tetragonal TaGe (I-4m2); LAK; volume: 18.4 Å3/atom
Sb (Im-3m); SCAN; volume: 26.2 Å3/atom; vs experiment: Sb (R-3m): volume 30.20 Å³/atom (diffraction)
tetragonal ordered CsIn₀.₅Ga₀.₅Se₂ (I-42m); MACE-MPA-0 (machine-learned potential); volume: 34.5 Å3/atom
monoclinic ordered Sn₀.₇₅Ge₀.₂₅O (Cm), P = 4 GPa; DFT (LDA); volume: 14.7 Å3/atom
trigonal ordered CuS₀.₅Se₀.₂₅Te₀.₂₅ (P3m1); PET-MAD-S 1.6 (machine-learned potential); volume: 19.6 Å3/atom
PbHgTe2 (R-3m), at 2 GPa; DFT-PBE; volume: 30.7 Å3/atom
cubic NiVSi (F-43m); DFT-PBE; volume: 13.8 Å3/atom
trigonal GaIn₂S₄ (P3m1); r2SCAN+D3(BJ); volume: 23.8 Å3/atom